Computed values

orthorhombic AgPS in Pnma, No. 62, (100)-oriented surface by r2SCAN+rVV10 → IP 4.7 eV
monoclinic Bi<sub>2</sub>P<sub>4</sub>O<sub>13</sub> in C2/c, No. 15, (001)-oriented surface by r²SCAN → IP 6.8 eV
trigonal LaFeTeO<sub>6</sub> in P-31c, No. 163, (10-12)-oriented surface by r2SCAN+U → IP 6.1 eV
orthorhombic AgCdInSe<sub>3</sub> in C222<sub>1</sub>, No. 20, (110)-oriented surface by r2SCAN+rVV10 → IP 5.7 eV
silicon-I, (100)-oriented surface by r²SCAN → IP 5.1 eV [experiment: ionisation energy 5.3 eV (diamond, single crystal, (100) face, clean 2x1 reconstructed surface)]
monoclinic Ge<sub>5</sub>TeSe<sub>4</sub> in C2/m, No. 12, (31-2)-oriented surface by r2SCAN+rVV10 → IP 4.6 eV
Cu2O in Pn-3m, (111) surface by r²SCAN → IP 5.0 eV [experiment: ionisation energy 5.54 eV (cuprite, simple cubic, (111) face, 300 K, photoemission with 6 eV laser light)]
columbite cadmium metaniobate, (010)-oriented surface by r²SCAN → IP 7.7 eV